Computed values

| Formula | Space group | experiment | Method | Result |
|---|---|---|---|---|
| Y6Zn5Ga | Cmmm | - | r2SCAN meta-GGA | Drude plasma frequency 3.34 eV; Fermi velocity vF (rms) 3.33 ×10⁵ m/s; resistivity–mean free path product (ρλ) 16.6 ×10⁻¹⁶ Ω m²; minimum unscreened plasma frequency 3.21 eV; maximum plasma energy ħω_p 3.49 eV; resistivity scaling figure of merit ρλ for the best axis 15.3 ×10⁻¹⁶ Ω m² |
| Ag5InTe6 | C2/m | - | r2SCAN+rVV10 | Bader partial charge averaged over Ag sites 0.19 e; Bader partial charge averaged over In sites 0.82 e; Bader partial charge averaged over Te sites -0.30 e |
| GdAg2Si2 | I4/mmm | - | r2SCAN meta-GGA | E_form -0.41 eV atom⁻¹ |
| C5H3BrOS | P2_1/c | - | HSE06 hybrid DFT | calculated bandgap energy 3.45 eV |
| Na2MgSnSe4 | C2 | - | r2SCAN+rVV10 | electron effective mass 0.45 m_0 |
| ErPdGa2 | Cmcm | - | r2SCAN meta-GGA | bulk modulus 111 GPa |
| BaIn2P2 | P2/m | - | r2SCAN+rVV10 | me* along b 0.21 m_0; effective electron mass at 13° to the a* axis 0.27 m_0; effective mass mn* for electrons 13° away from the c axis 0.41 m_0 |
| titanium digermanide | P6_222 | - | r2SCAN meta-GGA | smallest germanium–germanium separation d_min 2.67 Å; shortest Ti–Ge bond length 2.67 Å |
| Sn2SeS | Pmn2_1 | - | r2SCAN + SOC | valence-band spin-splitting energy 2 meV; conduction band spin-splitting energy 7 meV |
| SrLa2AlN | P4/mmm | - | r2SCAN+rVV10 | number of electrons in occupied 5d states per La atom 1.9; DOS-weighted average of E − EF over occupied La 5d states -1.62 eV; number of electrons in occupied 4f states per La atom 0.2; DOS-weighted average of E − EF over occupied La 4f states -1.69 eV; number of electrons in occupied 3p states per Al atom 2.6; DOS-weighted average of E − EF over occupied Al 3p states -0.74 eV |
| Na4AgPd3O8 | C2/m | - | r2SCAN meta-GGA | average silver spin moment with its induced spin polarisation included 1 μB |
| LaPd2InGa2 | P-3m1 | - | r2SCAN meta-GGA | Bader partial charge averaged over La sites 1.54 e; Bader partial charge averaged over Pd sites -0.88 e; Bader partial charge averaged over In sites 0.47 e; Bader partial charge averaged over Ga sites -0.13 e |
| Fe6CoPt | R-3m | - | r2SCAN meta-GGA | reflectance at 450 nm 56 %; reflectance at 550 nm 57 %; reflectance at 633 nm 58 %; reflectance at 650 nm 58 % |
| Fe2Rh | I4/mmm | - | r2SCAN meta-GGA | mean atomic volume 12.8 Å^3/atom |
| C12H13Cl3N4O | P-1 | - | r2SCAN+rVV10 | number of electrons in occupied 2p states per C atom 2.7; occupied C 2p band center relative to the valence band maximum -5.99 eV; number of electrons in occupied 1s states per H atom 0.7; occupied H 1s band center relative to the valence band maximum -6.43 eV; number of electrons in occupied 2p states per O atom 4.6; occupied O 2p band center relative to the valence band maximum -4.64 eV |
| NbVPt2 | Cmmm | - | r2SCAN meta-GGA | electronic density of states at the Fermi level N(EF) 0.61 per eV per atom |
| NH4Br | P-43m | volume = 10.67 Å³/atom (diffraction) | r2SCAN+rVV10 | mean atomic volume 10.6 Å^3/atom |
| marsturite (NaCaMn3Si5O14(OH)) | - | - | r2SCAN+U | stiffness matrix element C45 -1.9 GPa; stiffness matrix element C46 -3.0 GPa; stiffness matrix element C56 3.0 GPa |
| Ca2Pt3Ge2 | C2/m | - | r2SCAN meta-GGA | modulus of rigidity 38.6 GPa; elastic modulus 102 GPa; Poisson's ratio σ 0.32; crystal density 10 g/cc; bulk modulus of elasticity 89.6 GPa; elastic anisotropy (universal index) 1.0 |
| Au2PdAl | P4/mmm | - | r2SCAN meta-GGA | ħω_p (intraband, unscreened) 6.47 eV; lowest principal unscreened plasma frequency 5.41 eV; quasi-static Q_LSPR (−ε1/ε2) at 633 nm 0.12; fraction of incident sunlight absorbed by an opaque specimen 38 %; T_vis of a 10 nm film 30 %; spectral width of the indefinite-permittivity range 0.00 eV |
| YFe4Sb12 | Im-3 | - | r2SCAN meta-GGA | shortest Fe–Sb bond length 2.56 Å; shortest Y–Sb bond length 3.40 Å |
| CaYPd2P2 | P-3m1 | - | r2SCAN meta-GGA | Re(ε) at 633 nm 0.82; imaginary permittivity ε″ at 633 nm 16 |
| CaGa2I6 | R3 | - | r2SCAN+rVV10 | electron effective mass 1.20 m_0 |
| VMoB2 | Amm2 | - | r2SCAN meta-GGA | V-site Vzz 0.38 ×10²¹ V/m²; EFG asymmetry parameter η at the V site 0.55; V NQCC (absolute value) 0.475 MHz; highest NQR transition frequency for V 0.098 MHz; Mo-site Vzz -2.61 ×10²¹ V/m²; EFG asymmetry parameter η at the Mo site 0.84 |